First-principles data

- Mn6PbGeC2 (P4/mmm): MACE-MPA-0 (machine-learned potential) lowest zone-centre optic mode frequency (negative when imaginary) 77.16 1/cm
- Al2CTe (R3m), -2% [1-100] uniaxial strain: PBE strain-induced change in total energy 3.910 meV/atom, applied uniaxial stress (σ > 0 for tension) -3.146 GPa
- Al2AsP (P-4m2): PBE0 calculated VBM–CBM gap 2.6 eV
- Ni3Sn2Bi2 (Cm), -3% biaxial strain in the (010) plane: LDA strain-induced change in total energy 17.55 meV/atom, mean in-plane normal stress in the tension-positive convention -5.411 GPa
- Zr3GeO8 (Amm2): PBEsol lowest zone-centre optic mode frequency (negative when imaginary) 24.69 1/cm
- AlInP2 (R3m), with the lattice vectors of GaAlP2: PBEsol (remark: without LO-TO splitting) ω_max(Γ) 484 1/cm
- CoAl3 (R-3m): MACE-MPA-0 (machine-learned potential) elastic constant C44 41.81 GPa, Poisson's ratio (Hill) 0.311, polycrystalline longitudinal elastic wave velocity v_l 6.110 km/s, polycrystalline transverse sound velocity 3.201 km/s, Θ_D (elastic) 440.6 K
- tetragonal Ruddlesden-Popper Sr3Hf2O7 (I4/mmm), +1.6% biaxial strain in the (001) plane: PBE0 calculated E_g (direct) 6.092 eV
- LiBiO3 (R-3c), on the lattice of LiNbO3: PBE+rVV10L calculated VBM–CBM gap 1.0 eV [experimental value: unstrained LiBiO3 (Pccn): band gap = 1.63 eV]
- MgSiO3 (C2/m), +0.75% uniaxial strain along [010]: SevenNet-0 (machine-learned potential) mean atomic volume 10 A^3/atom [experimental value: unstrained MgSiO3 (Pbca): volume = 10.41 Å³/atom (diffraction)]
- potassium pentaselenide (K2Se5) (P2_12_12_1): PBEsol+D3(BJ) (remark: doubtful: it includes the strain energy of another functional's geometry) formation energy -0.5 eV atom⁻¹
- InGaAl2O6 (R3): PBE+D3(BJ) lowest zone-centre optic mode frequency (negative when imaginary) 158.5 1/cm
- Ga2InYN4 (Pmmm): r²SCAN+rVV10 (remark: doubtful) density of states within about 0.2 eV of the Fermi energy 0.083 states/eV per atom
- α-tin monoxide (P4/nmm): vdW-DF-C09 formation energy -1.5 eV atom⁻¹ [experimental value: formation enthalpy = -68.4 kcal/mol (single crystal, 298 K)]
- Sn5Ge3Si2 (Cm): PBE (remark: doubtful) density of states within about 0.2 eV of the Fermi energy 0.063 states/eV per atom
- Al2GaPAs2 (P3m1), P = 1.5 GPa: GFN1-xTB (tight binding) mean atomic volume 22 A^3/atom
- Al6NbTa (P4/mmm), ε_biax = +1% in the (001) plane: MACE-MPA-0 (machine-learned potential) mean atomic volume 16 A^3/atom
- SnGePCl, freestanding sheet, ε_biax = +0.75% in plane: rev-vdW-DF2 (remark: doubtful: the k-points may have missed a band edge, or a crossing of bands) average electron effective mass 0.51 m_e
- hexabromodisilane (SiBr3) (C2/m), [100]–[010] shear strain: +3.38%: rev-vdW-DF2 lowest zone-centre optic mode frequency (negative when imaginary) 22.20 1/cm
- wurtzite MgO (P63mc): PBEsol calculated E_g (direct) 3.289 eV [experimental value: MgO (Fm-3m): band gap = 7.8 eV]
- SnCo2Ag (Pmm2): PBE mean atomic volume 15 A^3/atom
- cubic perovskite SrFeO3 (Pm-3m): PBE density of states within about 0.2 eV of the Fermi energy 0.214 states/eV per atom, spin polarisation near the Fermi level -20.96 %, largest on-site spin moment 2.883 Bohr magnetons [experimental value: ordered moment = 2.7 μB (perovskite, for Fe, 77 K, helical spin structure)]
- ZnMgY4S8 (F-43m), +0.75% [111] uniaxial strain: r²SCAN lattice parameter along the a axis 11.06 angstrom, ρ 3.442 g/cm^3, average nearest-neighbor distance 2.526 angstrom, smallest first-neighbour distance of magnesium 2.476 angstrom, maximum distance from Mg to its first-shell neighbors 2.483 angstrom, mean transverse strain ε_trans -0.214 %
- NiPtCo (P3m1), +1.5% [11-20] uniaxial strain: PBEsol magnetic moment per atom 0.9 μB per atom
- GeSi3C6 (R3m), P = 4 GPa: rev-vdW-DF2 volume strain ε_V -3.430 %
- IGZO (InGaZnO4) (R3m), -4.5% [0001] uniaxial strain: r²SCAN strain-induced change in total energy 14.03 meV/atom, applied uniaxial stress (σ > 0 for tension) -8.269 GPa
- scandium(III) telluride (Sc2Te3), freestanding sheet, +2% uniaxial strain along the shortest lattice vector, other dimensions fixed: PBE lowest zone-centre optic mode frequency (negative when imaginary) 44.31 1/cm
- V2TaMoP4 (P-6m2), -3% biaxial strain in the (0001) plane: PBE density of states within about 0.4 eV of the Fermi energy 0.383 states/eV per atom, mean in-plane normal stress in the tension-positive convention -9.133 GPa
- gallium(II) sulfide (GaS), freestanding sheet, +1.6% uniaxial strain along the shortest lattice vector, other dimensions fixed: PBEsol average nearest-neighbor distance 2.333 angstrom, vertical distance between the top and bottom atoms 4.578 angstrom, smallest first-neighbour distance of gallium 2.333 angstrom, maximum distance from Ga to its first-shell neighbors 2.433 angstrom
- InAlN2 (R-3m): GW (G0W0 from PBEsol) calculated E_g (direct) 3.507 eV [experimental value: Al0.5In0.5N (alloy, wurtzite, P63mc): optical gap = 2.56 eV (film, sputtered on sapphire, degenerate n-type 10^20-10^21 cm-3, Burstein-Moss shifted)]
- SnHfO4 (P-4m2): r²SCAN (remark: doubtful: it includes the strain energy of another functional's geometry) formation energy -2.8 eV atom⁻¹
- TiZr (Pm-3m): LDA (remark: without LO-TO splitting) ω_max(Γ) 209 1/cm